niobium tungsten sulfide NbWS<sub>4</sub> (space group #187), vanadium-on-Nb substitution, 1 of 4 replaced; PBE+D3(BJ); lattice parameter along the a axis 3.206 Å; cell parameter along the c axis 11.96 Å; ⟨d⟩ from the doped site to its 6 NNs 2.378 Å; volumetric strain based on volume per atom -1.306 %
In2AlSb2As (space group P3m1), Cd substituting for In (next to 3 As and 1 Sb), 12.5% Cd; DFT (PBEsol); lattice parameter along the a axis 4.399 Å; cell parameter along the c axis 10.89 Å; ⟨d⟩ from the doped site to its 4 NNs 2.679 Å; volumetric strain based on volume per atom -0.677 %
1T-tantalum(IV) sulfide; r2SCAN+D3(BJ); lattice parameter along the a axis 3.364 Å; cell parameter along the c axis 5.922 Å [measured: a = 3.346, c = 5.859 Å (1T)]
ZrSiC<sub>2</sub> (space group #186), Al<sub>Si</sub>, 1 of 8 replaced; DFT (PBEsol); lattice parameter along the a axis 3.306 Å; cell parameter along the c axis 11.20 Å; ⟨d⟩ from the doped site to its 4 NNs 2.060 Å; volumetric strain based on volume per atom 0.899 %
ordered Sn<sub>0.5</sub>Ge<sub>0.5</sub> (space group #156), As<sub>Ge</sub> (site 2 of 3), 1 of 12 replaced; DFT (PBEsol); lattice parameter along the a axis 4.349 Å; cell parameter along the c axis 10.63 Å; ⟨d⟩ from the doped site to its 4 NNs 2.648 Å; volumetric strain based on volume per atom 0.715 %
W2Se3Te (space group P3m1), P substituting for Te, 1 in 4; PBE+D3(BJ); lattice parameter along the a axis 3.317 Å; cell parameter along the c axis 12.90 Å; ⟨d⟩ from the doped site to its 3 NNs 2.423 Å; volumetric strain based on volume per atom -1.836 %
tantalum sulfide Ta<sub>2</sub>S<sub>5</sub> (space group #12); PBE+D3(BJ); lattice parameter along the a axis 15.32 Å; lattice parameter b 3.391 Å; cell parameter along the c axis 5.644 Å; mass per unit volume 6.154 g/cm3; ⟨d<sub>NN</sub>⟩ 2.405 Å; angle β between the conventional lattice vectors a and c 106.0 deg
ordered Mg<sub>0.4</sub>Hg<sub>0.6</sub>S<sub>0.2</sub>Te<sub>0.8</sub> (space group #8); DFT (PBE); lattice parameter along the a axis 15.07 Å; lattice parameter b 4.563 Å; cell parameter along the c axis 11.16 Å
Na<sub>2</sub>IrO<sub>3</sub> (sodium iridate) (space group #12); DFT (PBEsol); lattice parameter along the a axis 5.465 Å; lattice parameter b 9.437 Å; cell parameter along the c axis 5.557 Å [measured: a = 5.427, b = 9.395, c = 5.614 Å (monoclinic honeycomb, single crystal, x-ray diffraction, on the paper's own axes)]
ordered In<sub>0.25</sub>Ga<sub>0.75</sub>N (space group #8); DFT (r2SCAN); lattice parameter along the a axis 12.05 Å; lattice parameter b 3.268 Å; cell parameter along the c axis 11.40 Å; mass per unit volume 6.356 g/cm3; ⟨d<sub>NN</sub>⟩ 1.971 Å; angle β between the conventional lattice vectors a and c 117.8 deg
intermetallic RhCuAl<sub>4</sub> (space group #97), Sn<sub>Al</sub>, 1 of 16 replaced; DFT (PBE); lattice parameter along the a axis 6.083 Å; cell parameter along the c axis 5.073 Å; ⟨d⟩ from the doped site to its 15 NNs 3.048 Å; volumetric strain based on volume per atom 2.150 %
ordered Sn<sub>0.5</sub>Si<sub>0.5</sub>O<sub>2</sub> (space group #4); DFT (r2SCAN); lattice parameter along the a axis 5.321 Å; lattice parameter b 4.244 Å; cell parameter along the c axis 7.736 Å